DFT results

Formula, Space group, System, Functional, Remark, Result, expt.
SnB2TiO6, R-3, -, PBEsol, -, elastic Debye temperature 524.0 K, -
VAu7, Fm-3m, -, PET-OMat-S (machine-learned potential), -, bulk modulus 131 GPa, -
Cd2ScBiO6, R3, -, PBEsol, -, elastic Debye temperature 411.6 K, -
ordered GeAs0.75P0.25, I4mm, -, SevenNet-0 (machine-learned potential), -, highest zone-centre vibration of the computed cell 308.2 cm⁻¹; energy of mixing from GeP and GeAs in the I4mm structure 0.917 meV/atom, -
Ba2SrBi2, P-3m1, -, r2SCAN, -, calculated smallest direct gap 0.528 eV, -
PdPt2Sb2, R-3m, -, PBEsol, -, elastic constant C33 225.4 GPa; elastic constant C44 51.77 GPa; Poisson's ratio (Hill average) 0.387; longitudinal speed of sound in a polycrystal 3.899 km/s; transverse speed of sound in a polycrystal 1.672 km/s; elastic Debye temperature 208.9 K, -
BeZnSe2, Pna21, at 3 GPa, r2SCAN, -, longest distance from Be to its first shell of neighbours 2.222 Å; change in volume -3.787 %, -
AuAl, P63/mmc, -, PBEsol, -, volume 18.1 Å³ per atom, -
InGaAl4P6, P3m1, "(0001) plane strained biaxially by -3%, remaining dimensions unchanged", r2SCAN, -, lowest optical phonon at the zone centre (negative if imaginary) 45.49 cm⁻¹; mean electronic relative permittivity 7.898; long-wavelength refractive index (mean over directions) 2.810; birefringence (extraordinary less ordinary index) 0.052, -
MgY2Au, P4/mmm, -, LDA, -, density of states within about 0.2 eV of the Fermi level 0.800 states/eV per atom; mean Fermi velocity 3.310 10⁵ m/s, -
ordered VSi0.25Ge0.75, R3, -, PBEsol, -, volume 13.7 Å³ per atom, -
Ca3FeCu2O6, C2/m, -, PBEsol, -, formation energy -1.95 eV per atom, -
La3O4Cl, P4/mmm, -, PET-MAD-S 1.6 (machine-learned potential), -, volume 19.3 Å³ per atom, -
Ga4AlP3As2, R3m, +3% biaxial strain parallel to (10-10), rMGGAC, -, calculated band gap 1.75 eV, -
Pt3Si2, P-3m1, -, PET-OMAD-S (machine-learned potential), doubtful: the cell is unstable against strain in DFT, elastic constant C11 132.4 GPa; elastic constant C12 367.5 GPa; elastic constant C13 148.2 GPa; elastic constant C33 203.3 GPa; elastic constant C44 -80.38 GPa, -
LuPt3B, P4mm, -, PBEsol, -, formation energy -0.90 eV per atom, -
Na2ZnO2, I4/mmm, -, EV93, -, calculated smallest direct gap 2.243 eV, -
Nb2VMoC4, R3m, -, BEEF-vdW, -, formation energy -0.36 eV per atom, -
Rb2AuCl, Fm-3m, -, PBEsol, -, formation energy -0.99 eV per atom, -
Ag2CaSnCl6, R3, -, HSE06, doubtful, hole mass (harmonic mean over directions) 3.869 m_e, -
Rb2AsCl5, I4mm, -, PBEsol+D3(BJ), doubtful: it includes the strain energy of another functional's geometry, formation energy -1.49 eV per atom, -
MnNi2CuN, P4/mmm, -, PBEsol+SOC, not the ground state, calculated band gap 0.00 eV, -
CuSeO3, P-1, pressure: 8 GPa, SCAN+rVV10, not the ground state, volume 10.8 Å³ per atom, CuSeO3 (P21/c) at ambient pressure: volume 13.36 Å³/atom (diffraction)
NbRuRhPt, Pmmm, -, PBEsol, -, density of states within about 0.2 eV of the Fermi level 0.541 states/eV per atom; mean Fermi velocity 5.210 10⁵ m/s, -
Cd4ZnSTe4, R3m, -, PET-OMAD-S (machine-learned potential), -, volume 30.9 Å³ per atom, -
Sr2TiNbO6, I4/m, +2% uniaxial strain along [110], r2SCAN, -, lattice constant c 7.928 Å; density 5.404 g/cm³; mean distance to the nearest neighbour 2.128 Å; shortest distance from Nb to its first shell of neighbours 1.995 Å; longest distance from Nb to its first shell of neighbours 2.031 Å; mean transverse strain -0.407 %, -
W2TiSi2C5, R3m, +2% uniaxial strain along [0001], PET-MAD-S 1.6 (machine-learned potential), -, lowest optical phonon at the zone centre (negative if imaginary) 58.48 cm⁻¹, -
Ti3Se5Te, P3m1, -, rVV10, -, density of states within about 0.2 eV of the Fermi level 0.391 states/eV per atom; shear modulus (Hill average) 21.67 GPa; Young's modulus (Hill average) 54.28 GPa; elastic constant C11 99.89 GPa; elastic constant C12 26.02 GPa; elastic constant C13 16.32 GPa, -
Ta4ZrRh, P4/mmm, -, HSE06, -, density of states within about 0.2 eV of the Fermi level 0.750 states/eV per atom, -
LaNbSe4, P2/c, -, r²SCAN+D3(BJ), -, calculated band gap 0.75 eV, -
Co4AlInGaGe, Pmm2, -, PBEsol+SOC, doubtful: it includes the strain energy of another functional's geometry, energy of mixing from Co4AlIn2Ge and Co4AlGa2Ge in the Pmmm structure 2.983 meV/atom, -
HgGaAlS3Se, P1, -, SevenNet-l3i5 (machine-learned potential), -, bulk modulus 35 GPa, -